MnPd$_3$Cu$_4$ (Immm) / r2SCAN / magnetic moment per atom: 0.57 μB per atom
VHf$_2$NbO$_8$ (Cmm2) / LDA+U / magnetic moment per atom: 0.17 μB per atom
cobalt metagermanate (CoGeO$_3$) (R32), spins alternating (10-10) planes / PBEsol / magnetic moment per atom: 0.00 μB per atom
LiCu$_2$F$_4$ (Fd$\bar{3}$m) / r2SCAN / magnetic moment per atom: 0.14 μB per atom
Fe$_2$AlB$_2$ (Cmmm), +2.4% uniaxial strain along [100] / PBEsol / magnetic moment per atom: 0.47 μB per atom [measured: unstrained Fe2AlB2 (orthorhombic Fe2AlB2 type, Cmmm): saturation moment per atom 0.5 μB (powder, SQUID magnetometry)]
Y2CoMoO6 (R-3) / vdW-DF-cx (remark: not the ground state) / magnetic moment per atom: 0.30 μB per atom
Sr$_2$CoZnO$_2$S$_2$ (P3m1), on the lattice of Sr2CoZnO2Se2 / r2SCAN / magnetic moment per atom: 0.38 μB per atom
tetragonal UPd2Si2 (No. 139), (001) biaxial strain, ε = +2.4% / r2SCAN (remark: doubtful: the cell isn't fully relaxed) / magnetic moment per atom: 0.00 μB per atom